Sr4Al2Ti2O11 (I4/mmm) was studied in DFT (r2SCAN), where its atomic volume equals 11.9 Å³ per atom. Ca(OH)$_2$ (Pmn2$_1$) was studied in r2SCAN+rVV10, where its calculated bandgap equals 4.95 eV. Within DFT (r2SCAN), KNaMnI4 (I-4) is found to have a net spin moment of 0.71 μB per atom. Within a Pourbaix diagram (r2SCAN+D4, with tabulated energies of ions and oxides), MoTeS (I$\bar{4}$m2) is found to have a dissolved plus gaseous atom fraction on an O- and H-free basis (pH = 0, E = 0 V) of 67 % and a volume ratio of oxygen-containing solid products to the parent phase at pH 0 and 0 V of 0.0.